Calculated properties

We ran PET-OMat-S (machine-learned potential) on Mg$_2$BeCd$_2$HgSe$_6$ (No. 6) and found that its V/N is 26.6 Å3/atom.
When copper manganese tin sulfide (Cu$_2$MnSnS$_4$) (No. 42) is calculated with AM05, the maximum atom-resolved spin moment is 4.108 Bohr magnetons. As measured, Cu2MnSnS4 (I-42m) has an ordered moment of 4.28 μB (for Mn, at 2 K, by neutron diffraction, on a single crystal).
When SiP4Se7 (P-3m1) is calculated with rVV10, the V/N is 21.8 Å3/atom.
We ran BEEF-vdW on Mn$_2$Fe$_2$PdPt$_5$Ni$_6$ (No. 42) (remark: doubtful: it includes the strain energy of another functional's geometry) and found that its formation enthalpy is -0.22 eV atom⁻¹.
When CdGa$_4$As$_4$Se (No. 160) (under uniaxial strain of +1% in the [11$\bar{2}$0] direction) is calculated with HSE06, the lattice constant c is 50.37 Å, the density is 5.327 g/cm3, the average nearest-neighbor distance is 2.472 Å, the distance from gallium to the closest atom in its first coordination shell is 2.430 Å, the maximum first-shell Ga–neighbour separation r$_{max}$ is 2.478 Å and the mean transverse normal strain is -0.284 %.
When InAlPSb (No. 26) is calculated with PET-OMAD-S (machine-learned potential), the lowest optical phonon frequency at Γ (imaginary shown as negative) is 33.88 1/cm.
When Pb$_4$Ge$_3$Sn (No. 35) (biaxially strained by +2% in the (100) plane) is calculated with optB86b-vdW, the density of states N(E) averaged over approximately E$_F$ ± 0.2 eV is 0.326 states/eV per atom.
When zirconium nickel silicide (Zr$_2$NiSi$_3$) (No. 194) is calculated with PBEsol, the density of states N(E) averaged over approximately E$_F$ ± 0.4 eV is 0.412 states/eV per atom.
When RhAgP$_2$O$_8$ (No. 12) (biaxially strained by +2% in the (001) plane) is calculated with HSE06, the maximum atom-resolved spin moment is 0.643 Bohr magnetons.
We ran GLLB-SC on CsBrCl$_2$ (No. 194) (biaxially strained by +2% in the (0001) plane) and found that its theoretical electronic band gap is 4.74 eV.
When vanadium molybdenum oxide (V$_2$MoO$_6$) (No. 162) is calculated with r2SCAN, the formation enthalpy is -2.49 eV atom⁻¹.
We ran PBEsol on copper tin silicide (Cu$_5$SnSi) (No. 123) (under uniaxial strain of -3% in the [110] direction) and found that its theoretical electronic band gap is 0.00 eV.